{"compound": "tetragonal PtAl2", "space_group": "I4/mmm, #139", "method": "MACE-MPA-0 (machine-learned potential)", "formation energy [eV/atom]": -0.72, "measured": "PtAl2 (Fm-3m): formation enthalpy -0.8706 eV/atom (quoted from the de Boer and Pretorius compilations)"}
{"compound": "orthorhombic Fe6Pd5Ni", "space_group": "Immm, #71", "method": "r2SCAN+rVV10", "magnetic moment [μB/atom]": 1.75}
{"compound": "orthorhombic BaRu2Ge2", "space_group": "Fddd, #70", "system": "+1.5% biaxial strain in the (010) plane", "method": "r2SCAN", "atomic volume [Å3/atom]": 22.0}
{"compound": "orthorhombic Y4SiGeTe2", "space_group": "Cmmm, #65", "method": "PBEsol", "formation energy [eV/atom]": -1.13}
{"compound": "monoclinic Mn3Fe4Co", "space_group": "P2/m, #10", "method": "PBEsol", "unit-cell parameter a [Å]": 2.397, "unit cell dimension b [Å]": 3.962, "cell parameter along the c axis [Å]": 9.084, "density [g/cm³]": 8.643, "average nearest-neighbour interatomic distance [Å]": 2.384, "conventional-cell β [deg]": 95.12}
{"compound": "triclinic C8H20Cu2I2N4S4", "space_group": "P-1, #2", "system": "+0.75% biaxial strain in the (010) plane", "method": "DSH+SOC", "computed direct band gap [eV]": 4.926}
{"compound": "rhombohedral Ta2W3", "space_group": "R-3m, #166", "method": "r2SCAN", "atomic volume [Å3/atom]": 16.6}
{"compound": "cubic TiS2", "system": "-2% biaxial strain in the (110) plane", "method": "PBEsol", "strain-induced change in total energy [meV/atom]": 5.936, "average in-plane stress (tensile positive) [GPa]": -2.403}
{"compound": "hexagonal RbGaAsH", "space_group": "P6_3mc, #186", "method": "MACE-MPA-0+D3(BJ) (machine-learned potential)", "C44 [GPa]": 22.36, "ν (Hill average)": 0.246, "aggregate compressional wave velocity VP [km s⁻¹]": 3.784, "transverse acoustic velocity vT in polycrystalline form [km s⁻¹]": 2.197, "Debye temperature (elastic) [K]": 256.1}
{"compound": "cubic Nb4GaO8", "space_group": "F-43m, #216", "method": "PBEsol+DMFT", "largest persistent d-electron local moment in the paramagnet [μB]": 0.132, "maximum equal-time d-shell moment [μB]": 1.524, "effective mass enhancement": 1.128}
{"compound": "monoclinic Cd4Sn4S2Te5Se", "space_group": "P2/m, #10", "method": "r2SCAN", "atomic volume [Å3/atom]": 27.5}
{"compound": "Ba2TiSnO6", "space_group": "P4/mmm", "system": "P4/mmm order with 67% unlike pairs", "method": "HSE06", "density [g/cm³]": 6.711, "average nearest-neighbour interatomic distance [Å]": 2.166}
{"compound": "tetragonal Fe5CoRh2", "space_group": "I4/mmm, #139", "system": "-1.5% biaxial strain in the (001) plane", "method": "r2SCAN", "atomic volume [Å3/atom]": 12.4}
{"compound": "orthorhombic Ni2CuSn", "space_group": "Pmmn, #59", "method": "PET-OMat-S (machine-learned potential)", "modulus of rigidity (Hill average) [GPa]": 46.34, "VRH Young's modulus [GPa]": 126.0, "ν (Hill average)": 0.360, "aggregate compressional wave velocity VP [km s⁻¹]": 4.755, "transverse acoustic velocity vT in polycrystalline form [km s⁻¹]": 2.224, "Debye temperature (elastic) [K]": 314.8}
{"compound": "tetragonal Cr3VAl4", "space_group": "P4/mmm, #123", "method": "PET-OMat-S (machine-learned potential)", "modulus of rigidity (Hill average) [GPa]": 61.51, "VRH Young's modulus [GPa]": 155.6, "C11 [GPa]": 154.6, "C12 [GPa]": 77.26, "C13 [GPa]": 97.97, "C33 [GPa]": 137.6}
{"compound": "ZnGeF6", "space_group": "P-31c", "method": "SCAN", "CBM effective mass [m_e]": 0.51}
{"compound": "orthorhombic ScB2YN4", "space_group": "Pmm2, #25", "method": "HSE06", "computed E_gap [eV]": 1.27}
{"compound": "monoclinic Sr2MgCl6", "space_group": "C2/m, #12", "method": "rev-vdW-DF2", "bulk modulus B [GPa]": 29}
{"compound": "Gd2InO2", "space_group": "I4/mmm", "method": "PBEsol", "atomic volume [Å3/atom]": 20.6}
{"compound": "monoclinic Ge3Si", "space_group": "P2_1/m, #11", "system": "-2% biaxial strain in the (001) plane", "method": "r2SCAN", "remark": "without LO-TO splitting", "highest-frequency Γ mode without LO–TO splitting [1/cm]": 493}
{"compound": "orthorhombic Pb2HgSSe2", "space_group": "Cmc2_1, #36", "method": "HSE06", "computed direct band gap [eV]": 2.043, "direction-averaged hole mass mh (harmonic mean) [m_e]": 0.426}
{"compound": "tetragonal CoSnF6", "space_group": "I4/m, #87", "system": "spins alternating (110) planes", "method": "r2SCAN", "remark": "doubtful: the cells may differ in a second way, such as a distortion that only some of them made, so their differences needn't come from the stated change", "atomic volume [Å3/atom]": 15.1, "measured": "CoSnF6 (R-3): volume 13.65 Å³/atom (diffraction)"}
{"compound": "monoclinic Mg3InHf4Co6", "space_group": "Pm, #6", "method": "PBEsol", "formation energy [eV/atom]": -0.09}
{"compound": "orthorhombic HfPtO4", "space_group": "Cmmm, #65", "system": "started as Cmmm", "method": "rev-vdW-DF2", "lowest ω_opt(Γ) (< 0 if imaginary) [1/cm]": 107.8}
{"compound": "monoclinic Hf3TiRh4Si4", "space_group": "Cm, #8", "method": "PBEsol", "average DOS within approximately ±0.4 eV of the Fermi level [states/eV per atom]": 0.638, "ΔE relative to the Pm configuration [meV/atom]": 0.945}
{"compound": "monoclinic Ta2Pd3Au4", "space_group": "C2/m, #12", "method": "PET-MAD-S 1.6 (machine-learned potential)", "atomic volume [Å3/atom]": 16.3}
{"compound": "cubic MgScIr4", "space_group": "F-43m, #216", "system": "-1% uniaxial strain along [111]", "method": "HSE06", "atomic volume [Å3/atom]": 16.2}
{"compound": "IrNiCoCu", "space_group": "P3m1", "method": "LDA", "formation energy [eV/atom]": 0.11}
{"compound": "monoclinic K2Pt4SeS5", "space_group": "Cm, #8", "system": "on the lattice of Rb2Pt4SeS5", "method": "HSE06", "CBM effective mass [m_e]": 0.47}
{"compound": "cubic Cs2RbIrO6", "space_group": "Fm-3m, #225", "method": "PBEsol", "atomic volume [Å3/atom]": 18.9}
{"compound": "triclinic C12H4I4O2S4", "space_group": "P-1, #2", "method": "r2SCAN+D3(BJ)", "largest S–ligand distance in the first coordination shell [Å]": 1.731}
{"compound": "orthorhombic Li8ZrSnO8", "space_group": "Amm2, #38", "method": "PBEsol", "remark": "doubtful", "direction-averaged hole mass mh (harmonic mean) [m_e]": 5.651}